Calculated properties

Compound	Space group	Functional	E_form [eV/atom]	experimental value
α-lithium aluminium oxide	R-3m, rhombohedral	HSE06 hybrid DFT	-2.8	LiAlO2 (P41212): formation enthalpy = -1190 kJ/mol (298 K, Kubaschewski's thermochemical tables)
Ag2MgGeTe4	I-42m	r2SCAN+rVV10	-0.3	-
BaAu2	P6/mmm	r2SCAN meta-GGA	-0.8	-
Ca2MnS3	Pnma, orthorhombic	r2SCAN+rVV10	-1.9	-
MgTaOs2	Fm-3m	r2SCAN meta-GGA	-0.2	-
ScTi3As2	I4mm	r2SCAN+rVV10	-1.0	-
In3S4	R-3m	optB86b-vdW	-0.6	-
AcOBr (actinium oxybromide)	P4/nmm, tetragonal	rev-vdW-DF2	-3.1	-
Mn5Ga3	P63/mcm, hexagonal	r2SCAN meta-GGA	-0.2	-
AgCuIn2Te2Se2	C2, monoclinic	r2SCAN+rVV10	-0.4	-
alpha-calcium orthosilicate	P-3m1, trigonal	r2SCAN meta-GGA	-3.2	Ca2SiO4 (monoclinic, P21/c): formation enthalpy = -2308 kJ/mol
Bi3Te2Se2	R-3m, rhombohedral	r2SCAN+rVV10	-0.3	-
La2InTe	P4/mmm, tetragonal	r2SCAN+rVV10	-1.1	-
Sc6Ni2Si	P-62m, hexagonal	r2SCAN meta-GGA	-0.4	-
TiCo6Ge6	P6/mmm, hexagonal	r2SCAN meta-GGA	-0.1	-
Zr2GeTe	R3m	r2SCAN meta-GGA	-1.0	-
LiAgHgI4	I-4, tetragonal	r2SCAN+rVV10	-0.6	-
LiSm2OsO6	P21/c	r2SCAN meta-GGA	-2.7	-
LiMg3Ga3	C2/m	r2SCAN meta-GGA	-0.2	-
MnSn3	P-1	r2SCAN meta-GGA	0.1	-
TiIrO4	Cmmm, orthorhombic	r2SCAN meta-GGA	-2.1	-
LaIn3S6	P21/m, monoclinic	r2SCAN+rVV10	-1.2	-
Sr3Mg3Hg8	Immm, orthorhombic	r2SCAN meta-GGA	-0.4	-
Sr2Ni5Zn5	Pmmm	r2SCAN meta-GGA	-0.2	-
ZnAlAsS	Pmn21, orthorhombic	r2SCAN meta-GGA	-0.8	-
K3Au3Sb2	R-3m, rhombohedral	r2SCAN meta-GGA	-0.5	-
Ba3NiO4	R-3, rhombohedral	HSE06 hybrid DFT	-2.3	-
TiTa4W3	Pmmm	r2SCAN meta-GGA	-0.1	-
Zr8ON4	P-4m2, tetragonal	r2SCAN meta-GGA	-1.7	-
SbSeI	Pnma	HSE06+D3	-0.4	formation enthalpy = -22.3 kcal/mol (vapour pressure measurement)
Y3As2Te	Immm, orthorhombic	r2SCAN+rVV10	-1.8	-
Sc2Mn3Fe	Cmcm, orthorhombic	r2SCAN meta-GGA	-0.1	-